Computed values

[DFT (PBEsol)] SnS2 [I-42d] (remark: without LO-TO splitting): top zone-centre optical mode = 348 1/cm [experiment: SnS2 (P-3m1): highest zone-centre phonon 339 cm⁻¹ (single crystal, room-temperature far-infrared reflectivity)]
[PBE+D3(BJ)] HfTiS4 [P-3m1], (0001) in-plane biaxial strain of +1% (remark: without LO-TO splitting): top zone-centre optical mode = 348 1/cm
[DFT (PBEsol)] LiPtGa2 [Fm-3m] (remark: without LO-TO splitting): top zone-centre optical mode = 369 1/cm
[DFT (r2SCAN)] SnGeSi6 [P-42m] (remark: without LO-TO splitting): top zone-centre optical mode = 474 1/cm
[DFT (PBEsol)] SiGe [P21/m] (remark: without LO-TO splitting): top zone-centre optical mode = 484 1/cm [experiment: Si0.5Ge0.5 (diamond-type random alloy, Fd-3m): highest zone-centre phonon 490 cm⁻¹ (film, 300 K, Raman scattering)]
[PET-MAD-S 1.6 (machine-learned potential)] Al2AsBi [P3m1] (remark: without LO-TO splitting): top zone-centre optical mode = 347 1/cm
[SevenNet-0 (machine-learned potential)] Ce2YScO6 [P3m1] (remark: without LO-TO splitting): top zone-centre optical mode = 445 1/cm
[PET-OMat-S+D3(BJ) (machine-learned potential)] α-PbO [P4/nmm], (001)-plane biaxial strain: -1.5%, cell clamped out of plane (remark: without LO-TO splitting): top zone-centre optical mode = 422 1/cm
[PET-OMat-S (machine-learned potential)] HgCdZn2O4 [P3m1] (remark: without LO-TO splitting): top zone-centre optical mode = 542 1/cm
[DFT (LDA)] molybdomenite (PbSeO3) (remark: without LO-TO splitting): top zone-centre optical mode = 755 1/cm
[PET-OMAD-S (machine-learned potential)] PdPtSbPb [P3m1] (remark: without LO-TO splitting): top zone-centre optical mode = 188 1/cm
[SevenNet-0 (machine-learned potential)] δ-WN [P-6m2], +0.8% uniaxial strain along [1-100] (remark: without LO-TO splitting): top zone-centre optical mode = 309 1/cm